{"formula": "Cl₂KNa", "sg": "No. 166", "xc": "PET-OMat-S (machine-learned potential)", "average volume per atom [Å³ per atom]": 28}
{"formula": "cubic K2TeBr6", "sg": "Fm-3m", "xc": "vdW-DF-cx", "average volume per atom [Å³ per atom]": 34, "measured": "volume 34.47 Å³/atom (diffraction)"}
{"formula": "4H-CSi", "sg": "No. 186", "case": "uniaxial [0001] strain of +0.5%", "xc": "GGA-PBEsol", "average volume per atom [Å³ per atom]": 10, "measured": "unstrained CSi (R3m): volume 10.35 Å³/atom (diffraction)"}
{"formula": "BaBiCdF", "sg": "No. 129", "case": "uniaxial [001] strain of -2%", "xc": "GGA-PBE", "average volume per atom [Å³ per atom]": 27}
{"formula": "O₆Pb₂ScTa", "sg": "No. 38", "case": "uniaxial [001] strain of +0.5%", "xc": "MACE-MPA-0 (machine-learned potential)", "average volume per atom [Å³ per atom]": 14}
{"formula": "MgMn4S6", "sg": "R-3", "case": "-2.4% biaxial strain in the (0001) plane", "xc": "GGA-PBEsol", "average volume per atom [Å³ per atom]": 15}
{"formula": "hcp Sm", "sg": "No. 194", "xc": "GGA-PBEsol", "average volume per atom [Å³ per atom]": 34, "measured": "volume 33.79 Å³/atom (diffraction)"}
{"formula": "Hf2ZrTiO8", "sg": "Pmm2", "xc": "MACE-MPA-0 (machine-learned potential)", "average volume per atom [Å³ per atom]": 20}